Calculated properties

According to PBEsol, TiTaCo₂Ge₂ [P4mm] has a V/N of 13.7 Å³/atom.

At the PBEsol level, Ti₆PdSn [Pm3̄] shows a V/N of 16.4 Å³/atom.

At the MACE-MPA-0 (machine-learned potential) level, YIrGa₅ [P4/mmm] shows a V/N of 18.8 Å³/atom.

According to HSE06, Ca₂AuCuP₂ [P6̄m2] (+0.5% biaxial strain in the (10-10) plane) has a V/N of 20.0 Å³/atom.

According to PBEsol, VMo [Cmmm] has a V/N of 14.1 Å³/atom.

At the PBEsol level, Sr₄PbSe₅ [I4/m] shows a V/N of 29.5 Å³/atom.

At the MS-PBEl level, Ni₂Ge [P6₃/mmc] shows a V/N of 11.5 Å³/atom.

According to PET-OMat-S (machine-learned potential), ordered BaSe₀.₅Te₀.₅ [P4/mmm] has a V/N of 41.1 Å³/atom.

At the r2SCAN level, SrZnGa₂Sn [Imm2] shows a V/N of 22.7 Å³/atom.

According to r2SCAN, RbGaCl₃ [C2/m] has a V/N of 32.4 Å³/atom.

According to HSE12s, In₃GaN₂SbAs [Cm] has a V/N of 20.8 Å³/atom.

According to r2SCAN, Ca3STe2 [P-3m1] has a V/N of 29.2 Å³/atom.

At the HSE06+D3 level, Ir₂SOCl₂ [Pm] shows a V/N of 17.6 Å³/atom.

At the HISS level, La₂RuPd [Amm2] shows a V/N of 24.7 Å³/atom.

At the PBEsol level, CoGe2 [Fm-3m] shows a V/N of 14.5 Å³/atom.

At the r2SCAN+rVV10 level, BaSrIrGa [R3m] shows a V/N of 34.3 Å³/atom.

According to HSE06, Nb₅Hf [C2/m] has a V/N of 18.6 Å³/atom.

At the PBEsol level, NbTaV [Imma] shows a V/N of 16.6 Å³/atom.

At the LAK level, ordered Cs₀.₅K₀.₅Br [Fm3̄m] shows a V/N of 36.6 Å³/atom.

According to MACE-MPA-0 (machine-learned potential), Au₉InSb₂ [P3̄m1] has a V/N of 19.7 Å³/atom.

According to rVV10, GeP [P3̄m1] has a V/N of 22.1 Å³/atom. Experiment gives GeP (C2/m) a volume of 20.75 Å³/atom (90 K, diffraction).

According to PBEsol, CGe₃Si₈ [P3m1] has a V/N of 19.0 Å³/atom.

At the r2SCAN level, SnGeSi [P3m1] shows a V/N of 25.7 Å³/atom.

At the r2SCAN level, Ru [R3̄m] shows a V/N of 13.5 Å³/atom. Experimentally, Ru (P63/mmc) has a volume of 13.55 Å³/atom (diffraction).